Computed values

Crystal	Symmetry	System	measured	Functional	Theoretical band-gap energy [eV]
BaLaMnO4	I4mm	-	-	HSE06	0.00
C-type Lu2Si2O7	-	-	optical gap 7.15 eV (10 K, exciton peak in synchrotron VUV luminescence excitation)	HSE06	6.49
monoclinic ZrPt2Se6	C2/m, monoclinic	(001) plane strained biaxially by -1.2%	-	evGW0@PBEsol	1.09
cubic K3AsS4	I-43m, cubic	-	-	LDA	1.72
cubic TaNi7	Fm-3m, cubic	+3% axial strain in the [110] direction	-	PBEsol	0.00
rhombohedral Sc2Y2GaN5	R-3m, rhombohedral	-	-	PBEsol	0.28
Mg4Zn4TeSSe6	Cm	-	-	HSE06	2.35
tetragonal TiCoNi2Al4	P4/mmm, tetragonal	-	-	HSEsol	0.00
tetragonal BaPbAl4S8	P422, tetragonal	(100) in-plane biaxial strain of +3%, no out-of-plane cell relaxation	-	LDA	2.72
tetragonal Pt3Ni4Cu	I4/mmm, tetragonal	under 15 GPa pressure	-	rVV10	0.00
monoclinic CoPt3GeSi3	Pm, monoclinic	-	-	LDA	0.00
monoclinic WAlO4	C2/m, monoclinic	-	-	r2SCAN0	3.31
triclinic C20H16Br2	P-1, triclinic	-	-	LDA	3.27
rhombohedral Y2SbTe	R-3m, rhombohedral	-	-	PBEsol	0.00
tetragonal NaCaIrH6	P4/nmm, tetragonal	-	-	HSE06	4.78
cubic La2Zr2S7	Fd-3m, cubic	-	-	r²SCAN	1.77